DFT results

Compound & Space group & Case & Method & Result & experimental value \\
\hline
hexagonal BaLaZn$_4$ & P6/mmm, no. 191 & - & PBEsol & volume 24 Å³/atom & - \\
tetragonal AuCuSc$_2$Te$_4$ & I$\bar{4}$2m, no. 121 & - & r2SCAN+SOC & energy of formation -0.7 eV/atom & - \\
rhombohedral NaPbSeI & R3m, no. 160 & - & rMS-RPBEl & energy of formation -0.8 eV/atom & - \\
orthorhombic Ir$_6$Cd$_3$Al$_2$Ga & Cmmm, no. 65 & - & PET-OMat-S (machine-learned potential) & shear modulus (Hill average) 83.43 GPa; Young's modulus (Hill average) 217.2 GPa; highest zone-centre vibration of the computed cell 336.3 cm⁻¹; energy of mixing from Ir2CdAl and Ir2CdGa in the P4/mmm structure 0.643 meV/atom; Poisson's ratio (Hill average) 0.301; longitudinal speed of sound in a polycrystal 4.513 km/s & - \\
orthorhombic LiInSeS & I2$_1$2$_1$2$_1$, no. 24 & - & rev-vdW-DF2 & hole mass (harmonic mean over directions) 0.482 m_e & - \\
monoclinic Nb$_{10}$SnPb & C2/m, no. 12 & - & HSE06 & calculated band gap 0.0 eV & - \\
Si4C3Ge & I-42m & -0.8% uniaxial strain along [001] & r2SCAN & volume 12 Å³/atom & - \\
trigonal Sr$_3$Ga$_3$Ge$_2$SbO$_{14}$ & P321, no. 150 & - & SG4 & volume 14 Å³/atom & - \\
trigonal Zn$_2$Ga & P$\bar{3}$m1, no. 164 & - & PBEsol & energy of formation 0.0 eV/atom & - \\
α-NSe & - & pressurized to 2 GPa & HSE06+D3(BJ) & calculated smallest direct gap 2.733 eV & - \\
AgCd2GaS4 & I-42m & - & LDA & volume 22 Å³/atom & AgCd2GaS4 (Pmn21): volume 23.30 Å³/atom (293 K, diffraction) \\
rhombohedral BaCuAl$_2$ & R$\bar{3}$m, no. 166 & - & r2SCAN-L & energy of formation -0.3 eV/atom & - \\